DFT results

silica (SiO2) in Cmcm, #63, (100) biaxial strain, ε = -0.5%
functional: Tersoff (force field)
volume: 20 Å3/atom
lab value: unstrained SiO2 (P3121): volume = 12.58 Å³/atom (diffraction)

tin monosulfide (SnS), 2D slab, lattice fixed to that of SnSe
functional: optB86b-vdW
CBM depth below vacuum: 3.5 eV

CaHgFe4O8 in R3m
functional: GGA-PBE
volume: 12 Å3/atom

In3GaSe3S in P3m1, -3% biaxial strain in the (0001) plane
functional: PET-OMat-S+D3(BJ) (machine-learned potential)
lowest zone-center optical phonon frequency (negative if imaginary): 17.99 cm-1